Q: What does GGA-PBEsol give for Ge1 O2 Zn1 (Pmc2₁, #26)?
A: The m_e* is 0.84 m_0.

Task: estimate the DFT-LDA result for Se6 Sn1 Ti1 Zr1 (Cm, #8).
Answer: density of states within about 0.2 eV of the Fermi energy 0.246 states/eV per atom

Task: estimate the GLLB-SC result for ordered PbS₀.₅Se₀.₅ (P3̄m1, #164).
Answer: m_e* 0.29 m_0

Task: estimate the HSE result for I1 K2 Mn1 P1 (Ima2, #46) (spins alternating (110) planes).
Answer: net magnetic moment μ 0.00 μ_B/atom

Task: estimate the GGA-PBEsol result for Cr3 Li1 O8 (Pnnm, #58) (+2% uniaxial strain along [001]) (remark: not the ground state).
Answer: net magnetic moment μ 0.25 μ_B/atom

Task: estimate the PW91 result for ordered Si₀.₅Ge₀.₂₅Sn₀.₂₅ (P3m1, #156) (+2% biaxial strain in the (0001) plane).
Answer: lowest ω_opt(Γ) (< 0 if imaginary) 58.00 cm-1

Q: What does GGA-PBEsol give for Na1 Pd10 Y1 (P6/mmm, #191)?
A: The unit-cell edge length a is 5.212 Å, the unit cell dimension c is 8.784 Å, the density is 9.451 g/cc, the mean distance to the closest neighbouring atom is 2.692 Å, the smallest first-neighbour distance of sodium is 3.009 Å and the maximum first-shell bond length around sodium is 3.009 Å.

Q: What does GFN1-xTB (tight binding) give for a free-standing 2D crystal of ordered WSe₁.₅S₀.₅ (remark: without LO-TO splitting)?
A: The highest-frequency Γ mode without LO–TO splitting is 403 cm-1.

Task: estimate the PET-MAD-S 1.6 (machine-learned potential) result for C1 O2 Ti2 (I4̄m2, #119) (+1% uniaxial strain along [100]).
Answer: lowest ω_opt(Γ) (< 0 if imaginary) 167.9 cm-1

Q: What does HSE06@PBE give for ordered Sn₀.₅Si₀.₅O₂ (C2, #5)?
A: The calculated band gap is 4.66 eV.

Q: What does PET-OMAD-S (machine-learned potential) give for ordered Sn₀.₅Ge₀.₅O₂ (Pmn2₁, #31) (+2% uniaxial strain along [100], other dimensions held)?
A: The total energy per atom referenced to zero strain is 5.315 meV atom⁻¹ and the uniaxial tensile stress (negative in compression) is 7.722 GPa.

Task: estimate the GGA-PBE result for RbBiRu2O6 (P4/mmm).
Answer: unit-cell edge length a 4.061 Å, unit cell dimension c 7.608 Å, density 7.843 g/cc and mean distance to the closest neighbouring atom 2.125 Å

Q: What does r²SCAN+rVV10 give for ordered Nb₀.₅Ta₀.₅Si (Amm2, #38)?
A: The density of states within about 0.2 eV of the Fermi energy is 0.353 states/eV per atom and the mean carrier speed at the Fermi energy is 7.317 10⁵ m/s.

Task: estimate the GGA-PBE result for CrFeAlSb (P21) (+2% uniaxial strain along [001]).
Answer: calculated band gap 0.00 eV

Task: estimate the r²SCAN+D3(BJ) result for a free-standing 2D crystal of Ga1 Li1 S1 Se1 (on the lattice of InGaSSe) (remark: doubtful).
Answer: E_vac − E_CBM 3.18 eV

Task: estimate the DFT-LDA result for ordered Zn₀.₅Cd₀.₅SnO₃ (R3, #146) (+1.2% uniaxial strain along [0001]).
Answer: calculated smallest direct gap 1.408 eV

Q: What does PET-MAD-S 1.6+D3(BJ) (machine-learned potential) give for ordered In₀.₄Ga₀.₆As (C2, #5)?
A: The B_0 is 61 GPa.

Task: estimate the DFT-LDA result for γ-Nb₄N₃ (-2.4% biaxial strain in the (001) plane).
Answer: volume per atom 10.9 Å^3/atom

Q: What does GGA-PBEsol give for Al2 B3 N5 (R3m, #160) (+1.5% uniaxial strain along [0001])?
A: The directional harmonic mean hole mass ⟨1/m_h*⟩⁻¹ is 0.980 m_0, the total energy per atom referenced to zero strain is 3.739 meV atom⁻¹ and the uniaxial tensile stress (negative in compression) is 10.56 GPa.

Q: What does GGA-PBEsol give for O8 V3 Zr1 (C2/m, #12) (-3% uniaxial strain along [010])?
A: The density of states within about 0.4 eV of the Fermi energy is 0.505 states/eV per atom, the spin polarisation near the Fermi level is 81.66 %, the highest spin moment of any atom is 0.986 Bohr magnetons, the total energy per atom referenced to zero strain is 9.006 meV atom⁻¹ and the uniaxial tensile stress (negative in compression) is -9.629 GPa.

Task: estimate the DFT-LDA result for Ge1 I3 Rb1 (P2₁/m, #11) (remark: doubtful: it includes the strain energy of another functional's geometry).
Answer: E_f -1.02 eV per atom

Task: estimate the GGA-PBE result for B1 Co1 Nb1 (P6̄2m, #189).
Answer: volume per atom 11.0 Å^3/atom

Q: What does SevenNet-0 (machine-learned potential) give for Ge1 Si7 V1 W3 (Imm2, #44)?
A: The volume per atom is 13.7 Å^3/atom.

Task: estimate the DFT-LDA result for Na3 Nb1 Se4 (I4̄3m, #217).
Answer: E_f -0.99 eV per atom

Task: estimate the r²SCAN result for SiO2 (P6422) (+4.5% uniaxial strain along [1-100], other dimensions held).
Answer: calculated band gap 6.03 eV
Measurements on unstrained SiO2 (amorphous, fused silica) find a band gap of 9.0 eV (298 K).

Task: estimate the PBE+D3(BJ) result for WSSe (R3m) (at 3 GPa).
Answer: volume per atom 17.7 Å^3/atom

Q: What does r²SCAN give for ordered CdSe₀.₅S₀.₂₅Te₀.₂₅ (Pmm2, #25) (+3% uniaxial strain along [100])?
A: The volume per atom is 29.6 Å^3/atom.

Task: estimate the HSEsol result for PtP2 (C2/c) (on the lattice of NiP2).
Answer: calculated band gap 0.55 eV

Task: estimate the GGA-PBE result for ordered W₀.₇₅Mo₀.₂₅O₃ (P4mm, #99) (-0.8% biaxial strain in the (001) plane).
Answer: mean biaxial stress (tension positive) -3.180 GPa

Q: What does DFT-LDA give for Ba1 O3 Ti1 (Amm2, #38) (+1% biaxial strain in the (001) plane)?
A: The unit-cell edge length a is 3.974 Å, the cell parameter along the b axis is 5.661 Å, the unit cell dimension c is 5.586 Å, the density is 6.162 g/cc, the mean distance to the closest neighbouring atom is 2.067 Å and the smallest first-neighbour distance of oxygen is 1.872 Å.
In experiments on Ba1 O3 Ti1 (Amm2), a = 3.99, b = 5.669, c = 5.682 Å (diffraction, on the paper's own axes). In experiments on unstrained Ba1 O3 Ti1 (phase II), the density is 6.02 g/cm³ (calculated density, as from X-ray cell).

Task: estimate the HSE06@PBE result for B2 Ge1 O6 Pb1 (R3̄, #148) (-0.5% biaxial strain in the (0001) plane).
Answer: calculated band gap 5.09 eV

Q: What does PBE+rVV10L give for Si1 Ti1 (Cmmm, #65) (-2.4% uniaxial strain along [001])?
A: The density of states within about 0.2 eV of the Fermi energy is 0.611 states/eV per atom and the uniaxial tensile stress (negative in compression) is -4.359 GPa.